Simulation summary

## Pt2VSSe5 (space group Cm, #8), nanosheet, layer number N = 1
LDA results
remark: doubtful: it includes the strain energy of another functional's geometry
E_f: -0.4 eV per atom

## RhIr2Sc4 (space group R-3m, #166), (0001)-oriented surface, 14.6 Å thick film
optB88-vdW results
computed energy band gap: 0.0 eV

## RbO3 (space group P2_1/c, #14), (0 0 1)-oriented surface, 7.4 Å thick film
GGA-PBEsol results
avg. NN distance rNN: 1.717 Å
geometric slab thickness excluding atomic radii: 6.087 Å
shortest interatomic distance: 1.314 Å

## HfScP2 (space group I4_1/amd, #141), (1 1 0)-oriented surface, 7.4 Å thick film
GGA-PBEsol results
surface energy γ: 1.8 J/m²

## Al8RhCo5Mn2 (space group I4/mmm, #139)
MACE-MPA-0 (machine-learned potential) results
E_f: -0.6 eV per atom

## FeLi6Cl8 Suzuki phase, bromine incorporated on the chlorine sublattice (BrCl) (6-fold site), Br doping level: 12.5%
TPSS results
remark: doubtful: the average over energy may be far from the value at the Fermi level itself, and can even change the other way
density of states within about 0.4 eV of the Fermi energy: 0.280 states/eV per atom

## InTi4SbN2 (space group P-6m2, #187), (11-20)-oriented surface, 4.7 Å thick film
r²SCAN results
density of states within about 0.2 eV of the Fermi energy: 0.557 states/eV per atom

## SrZnAsF (space group P4/nmm)
SevenNet-l3i5 (machine-learned potential) results
mean atomic volume: 20 Å³ per atom

## ordered Ge0.6Si0.4 (space group Imm2, #44), tin incorporated on the silicon sublattice (SnSi) (site 2 of 4), substituted fraction x = 1/20
r2SCAN+rVV10 results
remark: doubtful: it includes the strain energy of another functional's geometry
substitution energy: 0.3 eV

## Pd8CuIn2 (space group C2/m), (100) surface, 13.3 Å film
r²SCAN results
surface energy γ: 1.4 J/m²

## HfTa3C2 (space group P-3m1), Na substituting for Hf, 16.7% Na
r2SCAN+SOC results
density of states within about 0.4 eV of the Fermi energy: 0.442 states/eV per atom

## CuPd (space group R-3m, #166), (11-20)-oriented surface, 9.4 Å thick film
HSE results
computed energy band gap: 0.0 eV
observed: bulk CuPd (Pm-3m): band gap 0 eV (metallic, no gap)

## ZrSnS2Te2 (space group P3m1), Fe substituting for Sn (next to 6 Te), 1 in 8
r2SCAN+rVV10 results
density of states within about 0.4 eV of the Fermi energy: 0.342 states/eV per atom
near-EF spin polarization: -5.57 %
largest single-site spin moment (m_max): 3.076 μ_B

## Sn2Pb3S5 (space group C2/m, #12), selenium incorporated on the sulfur sublattice (SeS) (next to 6 Pb), substituted fraction x = 1/15
r²SCAN results
unit cell dimension a: 7.256 Å
lattice constant b: 20.98 Å
c-axis length: 4.187 Å
average bond length at the dopant site (6 nearest neighbors): 3.039 Å
atomic volume change ΔΩ/Ω0: 0.811 %

## Cu3NiPt (space group Imm2, #44), (0 1 0)-oriented surface, 7.0 Å thick film
MACE-MPA-0 (machine-learned potential) results
surface energy γ: 1.6 J/m²

## CdNa2SiS4 (space group I-42m, #121)
r²SCAN results
E_f: -1.1 eV per atom

## Y2Pt4Ge3Si (space group P-4m2), neutral H interstitial, 30-atom cell
N12 results
density of states within about 0.4 eV of the Fermi energy: 0.395 states/eV per atom

## MoOCl4 (space group I4, #79), phosphorus incorporated on the oxygen sublattice (PO), substituted fraction x = 1/4
DD-r2SCANH results
remark: doubtful: the cell's symmetry or starting geometry may have kept it from a lower structure
computed gap between the highest occupied and lowest unoccupied levels: 0.000 eV

## MnKSbI6 (space group P312, #149)
GGA-PBEsol results
computed energy band gap: 1.7 eV

## BiZr2Sc2As (space group I4mm, #107), neutral scandium-site vacancy (VSc) (9-fold site), supercell of 30 atoms
r²SCAN results
density of states within about 0.4 eV of the Fermi energy: 0.800 states/eV per atom

## TaTe4 (space group C2/c, #15), magnesium incorporated on the tantalum sublattice (MgTa), substituted fraction x = 1/6
PET-OMAD-S (machine-learned potential) results
substitution energy: 0.3 eV

## Tl3Ca (space group Pm-3m, #221), (1 1 1)-oriented surface, 5.5 Å thick film
r2SCAN+SOC results
work function: 3.8 eV

## CuAuMg4 (space group I422, #97)
HSE12 results
density of states within about 0.4 eV of the Fermi energy: 0.293 states/eV per atom

## GaAl3P2As2 (space group P3m1), (11-20) surface, 7.9 Å film
HSE results
VBM depth below vacuum: 6.0 eV